DFT results

Crystal & Space group & Case & Theory & Remark & Result & observed \\
\hline
trigonal Se & P3121 & +1% uniaxial strain along [0001] & PET-MAD-S 1.6+D3(BJ) (machine-learned potential) & - & mean lattice thermal conductivity at 300 K 1.635 W/(m K); lattice thermal conductivity across the c axis at 300 K 0.588 W/(m K); lattice thermal conductivity along the c axis at 300 K 3.731 W/(m K); mean lattice thermal conductivity at 300 K with a single isotope of each element 1.658 W/(m K) & unstrained Se (P3121): thermal conductivity = 2 W/(m K) (298 K); unstrained Se (P3221): thermal conductivity = 4.52 W/(m K) (along c, 300 K, recommended value from a compilation of measurements); unstrained Se (gray (trigonal), P3121): thermal conductivity = 1.31 W/(m K) (in the basal plane, 298 K) \\
Mg2ZnO3 & Immm & - & PET-MAD-S 1.6 (machine-learned potential) & - & mean lattice thermal conductivity at 300 K 15.26 W/(m K); mean lattice thermal conductivity at 300 K with a single isotope of each element 15.62 W/(m K) & - \\
MgF2 & Pa-3 & at 2 GPa & PET-OMat-S (machine-learned potential) & - & mean lattice thermal conductivity at 300 K 8.920 W/(m K); mean lattice thermal conductivity at 300 K with a single isotope of each element 9.001 W/(m K) & MgF2 (P42/mnm) at ambient pressure: thermal conductivity = 14.7 W/(m K) (ceramic, 300 K, hot pressed) \\
Mg₂CdO₃ & P3̄m1 & -1.6% biaxial strain parallel to (101̄0) & PET-MAD-S 1.6 (machine-learned potential) & - & mean lattice thermal conductivity at 300 K 10.49 W/(m K); lattice thermal conductivity across the c axis at 300 K 11.60 W/(m K); lattice thermal conductivity along the c axis at 300 K 8.290 W/(m K); mean lattice thermal conductivity at 300 K with a single isotope of each element 10.84 W/(m K) & - \\
MgZn₂Se₂Te & P3m1 & - & r2SCAN & - & mean lattice thermal conductivity at 300 K 8.097 W/(m K); lattice thermal conductivity across the c axis at 300 K 8.369 W/(m K); lattice thermal conductivity along the c axis at 300 K 7.553 W/(m K); mean lattice thermal conductivity at 300 K with a single isotope of each element 8.473 W/(m K) & - \\
ordered Mg₀.₅Zn₀.₅O & P4̄m2 & - & r2SCAN & - & mean lattice thermal conductivity at 300 K 33.42 W/(m K); lattice thermal conductivity across the c axis at 300 K 38.48 W/(m K); lattice thermal conductivity along the c axis at 300 K 23.30 W/(m K); mean lattice thermal conductivity at 300 K with a single isotope of each element 35.80 W/(m K) & - \\
Cd5HgSe6 & P3m1 & - & PET-MAD-S 1.6 (machine-learned potential) & - & mean lattice thermal conductivity at 300 K 1.881 W/(m K); lattice thermal conductivity across the c axis at 300 K 2.065 W/(m K); lattice thermal conductivity along the c axis at 300 K 1.515 W/(m K); mean lattice thermal conductivity at 300 K with a single isotope of each element 1.905 W/(m K) & - \\
CaO2 & C2/c & -1.5% biaxial strain in the (001) plane & PET-OMat-S (machine-learned potential) & - & mean lattice thermal conductivity at 300 K 10.54 W/(m K); mean lattice thermal conductivity at 300 K with a single isotope of each element 10.69 W/(m K) & - \\
LiAlF4 & Cmmm & - & PBEsol & doubtful: two programs disagree under PBEsol & mean lattice thermal conductivity at 300 K 7.104 W/(m K); mean lattice thermal conductivity at 300 K with a single isotope of each element 7.122 W/(m K) & - \\
GaAlBP₃ & P3m1 & under 4 GPa & PET-MAD-S 1.6 (machine-learned potential) & - & mean lattice thermal conductivity at 300 K 46.95 W/(m K); lattice thermal conductivity across the c axis at 300 K 52.56 W/(m K); lattice thermal conductivity along the c axis at 300 K 35.72 W/(m K); mean lattice thermal conductivity at 300 K with a single isotope of each element 48.83 W/(m K) & - \\
Ga4BiAs3 & P-43m & - & PET-MAD-S 1.6 (machine-learned potential) & - & mean lattice thermal conductivity at 300 K 14.86 W/(m K); mean lattice thermal conductivity at 300 K with a single isotope of each element 15.05 W/(m K) & - \\
magnesite (MgCO₃) & - & -1.5% biaxial strain parallel to (0001) & PBEsol & doubtful: differences from other cells or methods may come from unequal k-meshes, smearings or other settings & mean lattice thermal conductivity at 300 K 16.99 W/(m K); lattice thermal conductivity across the c axis at 300 K 16.94 W/(m K); lattice thermal conductivity along the c axis at 300 K 17.09 W/(m K); mean lattice thermal conductivity at 300 K with a single isotope of each element 17.27 W/(m K) & unstrained MgCO3 (magnesite, R-3c): thermal conductivity = 5.82 W/(m K) (298 K, natural), thermal conductivity = 5.83 W/(m K) (polycrystal, 298 K, average over crystal orientations), thermal conductivity = 5.83 W/(m K) (polycrystal, 298 K) \\